According to HSE, AlAsS4 (P-42c) has a computed direct band gap of 3.40 eV and a computed E_gap with SO coupling of 3.26 eV.
At the r²SCAN level, In2Zr7N8 (P-6m2) shows a magnetic moment per atom of 0.00 μ_B/atom.
According to RPBE, the (0001) surface of Ag10Hg3In3 (P-3m1) (remark: on (0001), S next to Ag, H to Hg) has a RPBE activation energy for H2S dissociation from the gas phase of 1.48 eV and a DFT-RPBE transition state energy for dissociative chemisorption of H2S of 1.48 eV.
According to r²SCAN, a (11-1)-oriented AgCu2O4 surface (P21/c) has a specific surface energy of 0.56 J m⁻².
At the r²SCAN level, the (211) surface of V4Mo3Tc (Pmmm) shows a specific surface energy of 2.94 J m⁻².
According to an optimally tuned hybrid with spin-orbit coupling, alpha-AgAlO2 has a computed Eg of 3.50 eV. When it is measured, the band gap is 3.2 eV (3-layer polytype, powder, diffuse reflectance).
At the HSE level, Ti3HBr5 (Cm) shows a computed Eg of 1.15 eV.
According to HSEsol, Sr5Sc12TeSe24 (P1) has a heat of formation of -1.93 eV per atom.
According to r²SCAN, LiAg4F5 (I4) has a modulus of elasticity in shear of 16 GPa and a Young modulus of 43 GPa.
At the r²SCAN level, Ba2RhPd (P-3m1) shows a density of 6.71 g cm⁻³, a cohesive energy Ec of 3.77 eV per atom and a density of states at the Fermi energy of 0.308 per eV per atom.
At the r²SCAN level, TaB (I41/amd) shows a V/N of 11.2 Å³/atom. Experimentally, TaB (Cmcm) has a volume of 11.21 Å³/atom (diffraction).
According to r2SCAN+rVV10, Ag5InTe4 (P-42m) has a heat of formation of -0.08 eV per atom.
At the r²SCAN level, LuIn3O6 (R32) shows a density of 7.88 g cm⁻³, a decomposition energy (negative if stable) of 32 meV per atom and a cohesive energy Ec of 5.18 eV per atom.
At the r²SCAN level, RbPb2BiSe4 (R-3m) shows an incompressibility of 38 GPa.
According to r²SCAN, Ca2Hf7O16 (R-3) has a self-trapping energy of the electron polaron of 1.09 eV, an electron polaron level below the CBM of 2.55 eV and an energy level below the CBM of an electron self-trapped on Hf of 2.55 eV.
At the r²SCAN level, Co3GeAs2 (P-62m) shows an incompressibility of 147 GPa.